Calculated properties

## Br5IrK2 in P4/mmm, #123
PBEsol results
density of states within about 0.2 eV of the Fermi level: 0.673 states/eV per atom

## FeO4Sb in I4_1md, #109, biaxially strained by -2.4% in the (001) plane
HSE06 results
volume: 10.7 Å³ per atom

## AlAu2 in C2/c, #15
PET-OMAD-S (machine-learned potential) results
formation energy: -0.32 eV per atom
expt.: AlAu2 (γ): formation enthalpy = -104.7 kJ/mol

## PbMg2Se2Te in Immm
MACE-MPA-0 (machine-learned potential) results
volume: 26.2 Å³ per atom

## CrCs4Se4 in I-42m, #121, keeping the Cs4CrTe4 lattice
HSE06 results
net magnetic moment: 0.22 μB per atom

## Al8Cu3NiRu4 in Amm2, #38, biaxially strained by -0.5% in the (010) plane
r2SCAN results
longest distance from Ru to its first shell of neighbours: 3.043 Å
strain normal to the (010) plane: 0.434 %

## LiP3O8 in C2/m
mBEEF results
mean electron effective mass: 0.73 electron masses

## Cd5MgTe6 in C222, #21
LDA results
hole mass (harmonic mean over directions): 0.167 m_e

## CsRb2MnO4 in I-42m, at 1 GPa
AM05 results
net magnetic moment: 0.25 μB per atom

## As2B3GaNP in Cm, #8
r2SCAN results
mean distance from the B site to its first shell of neighbours: 1.642 Å

## CoGe2PdSi2 in R-3m, #166, keeping the RuPdGe2Si2 lattice
r2SCAN results
mean distance to the nearest neighbour: 2.453 Å
mean distance from the Co site to its 8 nearest neighbours: 2.465 Å

## Ga2B2P3Sb in R3m, +4.5% biaxial strain in the (0001) plane
LAK results
mean electron effective mass: 0.21 electron masses

## HgV8 in I4/mmm, #139
PET-MAD-S 1.6 (machine-learned potential) results
volume: 14.1 Å³ per atom

## Al3N2P in Cmc21
PET-OMAD-S (machine-learned potential) results
formation energy: -1.06 eV per atom

## N2SiZn in R3m, #160
r2SCAN results
mean electron effective mass: 0.25 electron masses

## SrAu2Sn2 in P4/nmm
LDA results
volume: 24.2 Å³ per atom

## LuNO2Ti in Imma, #74
HSE06 results
onset of strong absorption (10 per μm): 2.588 eV
reflectance at 589 nm: 25.80 %
refractive index at 589 nm: 3.051
extinction coefficient at 589 nm: 0.189
refractive index at 193 nm: 2.644
extinction coefficient at 193 nm: 1.129

## ZrRhAs in P4/nmm
HSE06 results
remark: without LO-TO splitting
highest zone-center phonon frequency: 254 cm⁻¹

## MgO8P2Sn in C2/m, #12, (010) in-plane biaxial strain of +1%, no out-of-plane cell relaxation
r2SCAN results
mean distance to the nearest neighbour: 1.605 Å
shortest distance from Mg to its first shell of neighbours: 1.963 Å
longest distance from Mg to its first shell of neighbours: 2.226 Å

## Ag7Zn in Fm-3m, #225
PBEsol results
formation energy: -0.02 eV per atom

## YCu2Sn2 in P4/nmm
WC results
calculated band gap: 0.00 eV

## Mn4Si7 in P-4c2
PBEsol results
remark: without LO-TO splitting
highest zone-center phonon frequency: 541 cm⁻¹

## Ag3La3Sb4 in I-43d, #220
GW (G₀W₀@HSE06) results
calculated band gap: 0.98 eV

## MgPt4Sn2Sr in R-3m, #166, under uniaxial strain of +0.5% in the [0001] direction
r2SCAN results
density of states within about 0.2 eV of the Fermi level: 0.328 states/eV per atom
energy relative to the unstrained cell: 0.117 meV/atom
uniaxial stress, positive in tension: 0.405 GPa

## C5H4O3 in P2_1/c, #14, at 4 GPa
r2SCAN+D4 results
volume: 8.1 Å³ per atom
expt.: C5H4O3 (P21/c) at ambient pressure: volume = 10.32 Å³/atom (293 K, diffraction)

## BaCo2Si in Pmmn, #59
MACE-MPA-0 (machine-learned potential) results
volume: 20.5 Å³ per atom

## CSe2 in P4_2/mnm, #136, at 3 GPa
HSE06+D3 results
volume: 24.8 Å³ per atom

## Ba2Fe2O7 in Fd-3m, #227
PBEsol results
formation energy: -1.57 eV per atom

## MnNi4Pd in F-43m, #216, parallel spin alignment
LDA results
volume: 11.3 Å³ per atom

## As3Cu2RbZn2 in P-4m2, #115
PBEsol results
formation energy: -0.15 eV per atom

## CuCo3Au3In3 in P3m1
r2SCAN results
density of states within about 0.2 eV of the Fermi level: 0.532 states/eV per atom
spin polarisation near the Fermi level: -24.85 %
largest spin moment on one atom: 1.850 μB

## Co2Ge3Zr in I4/mmm, #139, biaxially strained by -1% in the (001) plane
PBEsol results
volume: 14.8 Å³ per atom